Calculated properties

Compound & Space group & Case & Theory & Remark & Result & experiment \\
\hline
NbCuO3 & R-3c, No. 167 & - & GGA-PBEsol & - & V/N 10.9 A^3/atom & NbCuO3 (C2/m): volume = 13.54 Å³/atom (diffraction) \\
WGeSi & - & slab cut parallel to the (001) plane, ~12 Å slab cut parallel to {101} of the tetragonal parent structure, with Ta occupying the outermost Ge sites & GGA-PBEsol & - & DOS within ~0.2 eV of E_F 0.460 states/eV per atom & - \\
wolframite-type NbScO4 & P2/c, No. 13 & - & MACE-MPA-0 (machine-learned potential) & - & V/N 12.1 A^3/atom & - \\
ZrGeO4 & - & slab cut parallel to the (001) plane, t ≈ 11 Å, outermost O atoms replaced with S & GGA-PBEsol & - & EA 4.99 eV & - \\
Ga5AlN5P & R3 & neutral N vacancy (site 3 of 3), 24-atom cell & HSE & doubtful: the moment doesn't fit the electron count, so bands are partly filled on this k-mesh & calculated maximum gap around the Fermi energy 2.003 eV; calculated HOMO-LUMO energy gap ΔE_HL 0.000 eV; total magnetization of the cell 0.744 Bohr magnetons; largest local magnetic moment (spin contribution) 0.110 Bohr magnetons & - \\
LiFeP & P4/nmm & Co substituting for Fe, 1 in 8 & r2SCAN+rVV10 & - & DOS within ~0.4 eV of E_F 0.411 states/eV per atom & - \\
NiSi3P4 & Fmm2, No. 42 & As_Si defect (site 2 of 2), +0.75% biaxial strain in the (110) plane, 1/12 doping & GGA-PBEsol & - & substitution energy E_sub 1.50 eV & - \\
VO2(R) & - & (100) facet, 6.8 Å thick & GGA-PBEsol & - & net magnetization 0.33 μB/atom & - \\
CuAgS (010) surface & Cmcm, No. 63 & 13.4 Å thick & r²SCAN & - & ionisation energy 4.93 eV & - \\
monoclinic Ga2O3 (100) surface & - & 11.9 Å thick & PBE0@PBE & - & calculated band gap E_g 4.73 eV & bulk Ga2O3 (β, C2/m): optical gap = 4.7 eV (single crystal, (100) face, UV transmission) \\
Cu2SrO3 (100) surface & Pmmn, No. 59 & 7.9 Å thick & PBE+D3 & doubtful: the gap is so narrow that the bands may be crossed or inverted & calculated minimum direct energy gap 0.067 eV & - \\
AlGa2N3 & P3m1, No. 156 & neutral V_Al defect (site 2 of 2), supercell size: 36 atoms & GGA-PBE & - & average nearest-neighbor outward relaxation at the defect site 0.294 Å; largest displacement of a host atom 0.304 Å & - \\
B2NP (11-20) surface & R3m, No. 160 & 4.3 Å thick & r²SCAN & - & work function Φ 5.56 eV & - \\
beta-GaSe & - & Zn_Ga defect, 1/16 substitution & LDA & doubtful: it includes the strain energy of another functional's geometry & substitution energy E_sub 0.68 eV & - \\
Sn4TiS10 & C2/m, No. 12 & isolated sheet, 1-layer & LAK & - & ionisation energy 6.95 eV & - \\
Ti2CaSrO6 & I-42m, No. 121 & Na_Ca defect, 1/4 substitution & r²SCAN & - & a-axis lattice constant 5.449 Å; lattice parameter c 7.800 Å; mean dopant–neighbour distance over the 8 closest atoms 2.674 Å; volumetric strain based on volume per atom 0.273 % & - \\
LuS & - & slab cut parallel to the (001) plane, t ≈ 11 Å, outermost Lu atoms replaced with Sc & GGA-PBE & - & DOS within ~0.2 eV of E_F 0.607 states/eV per atom & - \\
RuIr & P4/mmm & (110) surface, 7.7 Å film & LDA & - & work function Φ 5.35 eV & - \\
Sn2Ge3Si3 & P3m1, No. 156 & neutral V_Si defect (site 1 of 3), relative to the pure elements, supercell of 32 atoms & MACE-MPA-0 (machine-learned potential) & - & defect formation enthalpy ΔH_f 1.95 eV & - \\
Pt2SnS3Se3 & Cm, No. 8 & isolated sheet, 1-layer & PBE+D3(BJ) & - & E_form -0.31 eV atom⁻¹ & - \\
ZnHgSeTe (11-20) surface & P3m1, No. 156 & 10.8 Å thick & GGA-PBEsol & - & ionisation energy 5.31 eV & - \\
Hf4SiCN2 & C2/m & neutral Si-on-N antisite, 24-atom cell & GGA-PBE & - & DOS within ~0.4 eV of E_F 0.352 states/eV per atom & - \\
Sn2Ge3SeTe4 (010) surface & Cm, No. 8 & 4.2 Å thick & GGA-PBEsol & doubtful: the k-mesh, or the interpolation on it, may be too coarse & calculated minimum direct energy gap 0.750 eV & - \\
SnGeO4 (001) surface & P21/c, No. 14 & 4.9 Å thick & GGA-PBEsol & - & γ_surf 1.30 J/m² & - \\
Ga2InSc2N5 & Imm2, No. 44 & - & LDA & doubtful & hole conductivity effective mass (directional harmonic mean) 0.505 m0 & - \\
NaH & I4/mmm, No. 139 & neutral H_i defect, 32-atom supercell at +0.5% (001) epitaxial strain & PBE+D3 & - & total magnetization of the cell 1 Bohr magnetons; largest local magnetic moment (spin contribution) 0.094 Bohr magnetons & - \\
NbSe2Br2 & - & Ti_Nb defect in a sheet, 1/6 substitution & GGA-PBEsol & - & total magnetization of the cell 1 Bohr magnetons; largest local magnetic moment (spin contribution) 0.349 Bohr magnetons & - \\
Ti3ZrSi8 & Cm, No. 8 & neutral V_Ti defect (site 1 of 2), relative to the pure elements, supercell of 24 atoms & revPBE & doubtful: it includes the strain energy of another functional's geometry & defect formation enthalpy ΔH_f 3.29 eV & - \\
ZrHfAl4C5 & R3m, No. 160 & neutral V_C defect (site 1 of 5), supercell size: 33 atoms & GGA-PBEsol & - & DOS within ~0.4 eV of E_F 0.156 states/eV per atom & - \\
In2SeS & P3m1 & sheet, 3 layers & PBE+D3(BJ) & doubtful & ionisation energy 5.83 eV & - \\
ScVSe2Te2 & P-6m2 & - & LDA & - & DOS within ~0.4 eV of E_F 0.606 states/eV per atom; spin polarization near E_F -11.21 %; largest local magnetic moment (spin contribution) 1.001 Bohr magnetons & - \\
Cd5S4Te & R3m, No. 160 & - & LDA & doubtful: it includes the strain energy of another functional's geometry & E_form -0.58 eV atom⁻¹ & - \\